Calculated properties

We ran DFT-r2SCAN on CaFe2O4-type CaCo2O4 (+1% strain along [100], no Poisson relaxation) and found that its average nearest-neighbor distance is 1.974 Å, its minimum first-shell distance around Ca is 2.330 Å and its largest Ca–ligand distance in the first coordination shell is 2.454 Å.
We ran rev-vdW-DF2 on WReSe4 (P-6m2) and found that its theoretical density is 9.307 g/cm3, its average nearest-neighbor distance is 2.540 Å, its unit cell dimension a is 3.306 Å, its lattice parameter c is 12.93 Å and its ⟨d⟩ from the Se site to its 3 NNs is 2.540 Å.
When TmNiP (F-43m) is calculated with PET-OMat-S (machine-learned potential), the Voigt–Reuss–Hill shear modulus is 57.93 GPa, the VRH Young's modulus is 150.2 GPa, the elastic stiffness c11 is 223.7 GPa, the elastic stiffness c12 is 72.61 GPa, the elastic stiffness c44 is 48.45 GPa and the Poisson's ratio (Voigt–Reuss–Hill average) is 0.296.
We ran DFT-PBEsol on In2GaAlSb4 (R3m) and found that its enthalpy of formation is -0.08 eV/atom.
We ran DFT (LDA) on Mn3Ru3In2C2 (P4mm) (under +3.6% shear between [001] and [110]) and found that its net spin moment is 0.61 μB per atom.
When Zn8S5Se3 (P3m1) is calculated with DFT-PBEsol, the cell volume per atom is 20.4 Å^3/atom.
When ordered HgS0.2Se0.8 (R3m) (uniaxially strained by -1% along [0001]) is calculated with PET-MAD-S 1.6 (machine-learned potential), the cell volume per atom is 28.9 Å^3/atom.
When Cr4AlSnC2 (P-6m2) (-1.2% biaxial strain in the (0001) plane) is calculated with DFT-PBEsol, the (0001) out-of-plane strain is 0.834 %.
We ran rev-vdW-DF2 on WMoS3Se (R3m) (+3% biaxial strain in the (0001) plane) and found that its (0001) out-of-plane strain is -1.793 %.
We ran HSE06@PBE on ordered Hf0.5Zr0.5Se2 (I-4m2) and found that its computed band gap is 0.93 eV.
We ran DFT-r2SCAN on SrCr2As2 (I4/mmm) (uniaxially strained by +1.2% along [001]) (remark: doubtful: it relaxed to a cell whose proportions differ from the given one's by over 8%) and found that its cell volume per atom is 21.0 Å^3/atom.
We ran rSCAN on Pb2FeTaO6 (Pmm2) (remark: not the ground state) and found that its density of states N(E) averaged over approximately EF ± 0.2 eV is 0.083 states/eV per atom, its spin polarization near the Fermi level is -48.77 % and its largest local spin magnetic moment μ_spin is 4.061 μB. In the lab, Pb2FeTaO6 (alloy, R3m) shows an ordered moment of 3.08 μB (for Fe, 10 K, neutron powder diffraction).
We ran DFT (LDA) on MnPS3 (C2/m) (+3% (001) biaxial strain, out-of-plane dimension fixed) and found that its largest local spin magnetic moment μ_spin is 4.223 μB. In the lab, unstrained MnPS3 (C2/m) shows an ordered moment of 4.43 μB (for Mn, by neutron diffraction).
When CaHfS3 (P3m1) is calculated with PET-MAD-S 1.6 (machine-learned potential) (remark: doubtful: it relaxed to a cell whose proportions differ from the given one's by over 8%), the lowest optical phonon frequency at Γ (imaginary shown as negative) is 95.88 cm-1.
When ordered Ge0.5Si0.5O2 (P21) (uniaxially strained by -3% along [100]) is calculated with DFT-PBEsol, the largest O–ligand distance in the first coordination shell is 1.754 Å and the average lateral strain is 0.093 %.
When SrAl2ZrO6 (P4/mmm) is calculated with DFT-PBEsol, the me* is 0.59 m0.
When Al4In4Sb5As3 (P3m1) is calculated with PBE+D3 (remark: doubtful: it includes the strain energy of another functional's geometry), the enthalpy of formation is -0.16 eV/atom.
We ran RPBE on L12 Pd3Sn and found that its lowest optical phonon frequency at Γ (imaginary shown as negative) is 97.50 cm-1.
When Ni2AuSn (P42/mmc) is calculated with DFT-PBE, the density of states N(E) averaged over approximately EF ± 0.4 eV is 0.609 states/eV per atom, the Voigt–Reuss–Hill shear modulus is 28.51 GPa, the VRH Young's modulus is 80.19 GPa and the energy relative to the ordered Fm-3m structure is 58.53 meV atom⁻¹.
We ran DFT-PBE on Mn3AgN (P-4m2) ((001) biaxial strain, ε = -1%) and found that its unit cell dimension a is 3.965 Å, its lattice parameter c is 3.906 Å, its theoretical density is 7.751 g/cm3, its average nearest-neighbor distance is 2.121 Å, its minimum first-shell distance around Mn is 1.953 Å and its largest Mn–ligand distance in the first coordination shell is 1.984 Å.
When CaCu3Ti4O12 (Im-3) (+1.5% biaxial strain in the (111) plane, other dimensions held) is calculated with PET-OMat-S (machine-learned potential), the strain energy Es is 6.547 meV atom⁻¹ and the mean in-plane stress σ∥ (positive = tensile) is 6.497 GPa.
We ran DFT-r2SCAN on HfTi2NbO8 (Cmmm) and found that its net spin moment is 0.08 μB per atom.
We ran DFT-PBE on GaAlSe3 (C2/m) (+1% biaxial strain in the (001) plane) and found that its unit cell dimension a is 16.61 Å, its b is 3.896 Å, its lattice parameter c is 7.438 Å, its theoretical density is 4.725 g/cm3, its average nearest-neighbor distance is 2.479 Å and its minimum first-shell distance around Al is 2.548 Å.
When anatase-type SnO2 (at the lattice parameters of ZrO2) is calculated with DFT-PBE, the computed min. direct gap is 1.228 eV. Experiment gives unstrained SnO2 (rutile, P42/mnm) a band gap of 3.59 eV (direct forbidden).
When TaTiC2 (P4/mmm) is calculated with DFT-PBEsol, the elastic stiffness c13 is 111.2 GPa, the elastic stiffness c33 is 718.6 GPa and the elastic stiffness c44 is 196.1 GPa.
When rhombohedral LaOF is calculated with DFT-PBEsol, the energy difference ΔE with respect to the P4/nmm phase is 2.14 meV atom⁻¹.
When Mg2InVO6 (Cc) is calculated with DFT-r2SCAN, the cell volume per atom is 11.9 Å^3/atom.
We ran DFT-PBEsol on FePt2Mn (Pmmm) (-3% uniaxial strain along [010], other dimensions held) and found that its density of states N(E) averaged over approximately EF ± 0.4 eV is 0.684 states/eV per atom, its largest local spin magnetic moment μ_spin is 3.321 μB and its uniaxial stress (+ tensile, − compressive) is -10.60 GPa.
When LiGa3 (Pm-3m) is calculated with DFT-PBEsol (remark: doubtful), the average Fermi velocity is 12.67 10⁵ m/s.
We ran PET-OMat-S (machine-learned potential) on Fe2CoPt2 (I4mm) and found that its enthalpy of formation is -0.14 eV/atom.
We ran DFT-r2SCAN on SnMgSiGeN4 (Cm) and found that its unit cell dimension a is 8.781 Å, its b is 5.490 Å, its lattice parameter c is 5.017 Å, its theoretical density is 4.921 g/cm3, its average nearest-neighbor distance is 1.846 Å and its interaxial angle β in the conventional cell is 123.2 degrees.
When CSi7 (Amm2) is calculated with LAK (remark: doubtful: it includes the strain energy of another functional's geometry), the enthalpy of formation is 0.23 eV/atom.